Formula	Space group	System	lab value	Theory	Result
MgZnPb2As4	I-4	-	-	r²SCAN	a-axis lattice constant 6.040 angstrom; lattice constant c 12.25 angstrom; crystal density 5.975 g/cm^3; average nearest-neighbor distance 2.553 angstrom; shortest bond length from Mg to its first coordination sphere 2.609 angstrom; largest Mg–ligand distance in the first coordination shell 2.609 angstrom
Ni3Ag	Pmm2	-	-	GGA-PBEsol	a-axis lattice constant 2.575 angstrom; b 4.153 angstrom; lattice constant c 4.503 angstrom; crystal density 9.789 g/cm^3; average nearest-neighbor distance 2.480 angstrom; average distance from Ni to its 12 nearest neighbors 2.568 angstrom
Mn2AlB2 MAB phase	-	[100] axis strained uniaxially by -2%	Mn2AlB2 (Cmmm): a = 2.922, b = 11.072, c = 2.897 Å (powder XRD, on the paper's own axes)	r²SCAN	a-axis lattice constant 2.811 angstrom; b 11.14 angstrom; lattice constant c 2.823 angstrom; crystal density 5.951 g/cm^3; average nearest-neighbor distance 1.986 angstrom; shortest bond length from Mn to its first coordination sphere 2.093 angstrom
PH4Br	P4/nmm	-	a = 6.042, c = 4.378 Å (tetragonal), density = 2.37 g/cm³ (tetragonal, powder, X-ray density)	HSE06+D3	a-axis lattice constant 6.003 angstrom; lattice constant c 4.355 angstrom; crystal density 2.432 g/cm^3; average nearest-neighbor distance 1.605 angstrom; shortest bond length from Br to its first coordination sphere 2.625 angstrom; largest Br–ligand distance in the first coordination shell 2.625 angstrom
HgF2	Fm-3m	-	a = 5.537 Å (fluorite, 298 K)	r²SCAN	a-axis lattice constant 5.562 angstrom; crystal density 9.209 g/cm^3; average nearest-neighbor distance 2.409 angstrom; average distance from Hg to its 8 nearest neighbors 2.409 angstrom
LiVTe2	P63/mmc	-1% biaxial strain in the (0001) plane	-	HSE	a-axis lattice constant 3.613 angstrom; lattice constant c 14.71 angstrom; crystal density 6.256 g/cm^3; average nearest-neighbor distance 2.728 angstrom; shortest bond length from Te to its first coordination sphere 2.672 angstrom; largest Te–ligand distance in the first coordination shell 2.894 angstrom
AgHg2BSe4	I-4	+1.6% biaxial strain parallel to (001)	-	r²SCAN	a-axis lattice constant 5.901 angstrom; lattice constant c 11.20 angstrom; crystal density 7.120 g/cm^3; average nearest-neighbor distance 2.309 angstrom; shortest bond length from Hg to its first coordination sphere 2.676 angstrom; largest Hg–ligand distance in the first coordination shell 2.764 angstrom
SrZn2O3	Immm	-	-	HSE	a-axis lattice constant 3.332 angstrom; b 4.282 angstrom; lattice constant c 10.47 angstrom; crystal density 5.920 g/cm^3; average nearest-neighbor distance 2.112 angstrom
SrAgIn	Imm2	-	a = 4.959, b = 7.947, c = 8.519 Å (X-ray diffraction, on the paper's own axes)	r²SCAN	a-axis lattice constant 4.976 angstrom; b 7.995 angstrom; lattice constant c 8.311 angstrom; crystal density 6.234 g/cm^3; average nearest-neighbor distance 3.043 angstrom; shortest bond length from Ag to its first coordination sphere 2.866 angstrom
B4PAsSb2	Amm2	-0.75% biaxial strain parallel to (010)	-	r²SCAN	a-axis lattice constant 3.472 angstrom; b 7.012 angstrom; lattice constant c 9.905 angstrom; crystal density 5.407 g/cm^3; average nearest-neighbor distance 2.080 angstrom; shortest bond length from Sb to its first coordination sphere 2.202 angstrom
ZrMoSe3Te	P3m1	-	-	r2SCAN+rVV10	a-axis lattice constant 3.517 angstrom; lattice constant c 13.46 angstrom; crystal density 6.355 g/cm^3; average nearest-neighbor distance 2.650 angstrom; shortest bond length from Te to its first coordination sphere 2.904 angstrom; largest Te–ligand distance in the first coordination shell 2.904 angstrom
Na6OSI2	Fm-3m	-	-	HSE	a-axis lattice constant 9.948 angstrom; crystal density 2.967 g/cm^3; average nearest-neighbor distance 2.581 angstrom
Lu4SiGe3O14	R-3m	-	-	r²SCAN	a-axis lattice constant 6.888 angstrom; lattice constant c 16.86 angstrom; crystal density 8.411 g/cm^3; average nearest-neighbor distance 1.925 angstrom; average distance from Lu to its 2 nearest neighbors 2.109 angstrom
NiAuIn	F-43m	-	-	r²SCAN	a-axis lattice constant 6.007 angstrom; crystal density 11.35 g/cm^3; average nearest-neighbor distance 2.601 angstrom
β-ZrSi	-	+2% biaxial strain parallel to (010)	ZrSi (Cmcm): a = 3.764, b = 9.917, c = 3.748 Å (diffraction, on the paper's own axes); unstrained ZrSi (phase not stated): density = 5.5 g/cm³	r²SCAN	a-axis lattice constant 3.845 angstrom; b 9.865 angstrom; lattice constant c 3.834 angstrom; crystal density 5.448 g/cm^3; average nearest-neighbor distance 2.602 angstrom; shortest bond length from Si to its first coordination sphere 2.462 angstrom
Na4AuIBrCl	P2/m	-	-	r²SCAN	a-axis lattice constant 7.281 angstrom; b 4.230 angstrom; lattice constant c 7.455 angstrom; crystal density 4.070 g/cm^3; average nearest-neighbor distance 2.938 angstrom; β (conventional cell) 109.3 °
CsInBr2	R-3m	+1.5% biaxial strain parallel to (0001)	-	r²SCAN	a-axis lattice constant 5.029 angstrom; lattice constant c 23.35 angstrom; crystal density 3.969 g/cm^3; average nearest-neighbor distance 3.441 angstrom; shortest bond length from In to its first coordination sphere 3.381 angstrom; largest In–ligand distance in the first coordination shell 3.381 angstrom
TaNbWMo	P4mm	-	TaNbWMo (bcc, Im-3m): density = 13.75 g/cm³ (as-cast, near-equiatomic)	r²SCAN	a-axis lattice constant 3.219 angstrom; lattice constant c 6.450 angstrom; crystal density 13.76 g/cm^3; average nearest-neighbor distance 2.787 angstrom
PbCO2Cl	C2/m	-1% biaxial strain parallel to (010)	PbCO2Cl (C2/m): a = 5.941, b = 5.871, c = 9.421 Å (powder X-ray diffraction, on the paper's own axes)	r²SCAN	a-axis lattice constant 5.871 angstrom; b 5.939 angstrom; lattice constant c 9.379 angstrom; crystal density 5.850 g/cm^3; average nearest-neighbor distance 1.859 angstrom; shortest bond length from Pb to its first coordination sphere 2.508 angstrom
MAX-phase Nb2GeC	-	-	a = 3.232, c = 12.591 Å (293 K, powder XRD), density = 7.7 g/cm³ (theoretical density from lattice parameters)	r²SCAN	a-axis lattice constant 3.262 angstrom; lattice constant c 12.47 angstrom; crystal density 7.816 g/cm^3; average nearest-neighbor distance 2.338 angstrom
ScRuGa	P-62m	-	-	r²SCAN	a-axis lattice constant 7.130 angstrom; lattice constant c 3.312 angstrom; crystal density 7.371 g/cm^3; average nearest-neighbor distance 2.616 angstrom
SnGe	P3m1	at p = 1.5 GPa	-	r²SCAN	a-axis lattice constant 4.296 angstrom; lattice constant c 10.62 angstrom; crystal density 5.618 g/cm^3; average nearest-neighbor distance 2.608 angstrom; shortest bond length from Sn to its first coordination sphere 2.617 angstrom; largest Sn–ligand distance in the first coordination shell 2.731 angstrom
NbAs	I41md	-	a = 3.452, c = 11.68 Å (NbAs type), density = 7.93 g/cm³ (tetragonal)	r²SCAN	a-axis lattice constant 3.455 angstrom; lattice constant c 11.78 angstrom; crystal density 7.931 g/cm^3; average nearest-neighbor distance 2.624 angstrom; average distance from Nb to its 6 nearest neighbors 2.627 angstrom
Y2VIr3	R-3m	-	-	r²SCAN	a-axis lattice constant 5.556 angstrom; lattice constant c 11.93 angstrom; crystal density 12.58 g/cm^3; average nearest-neighbor distance 2.683 angstrom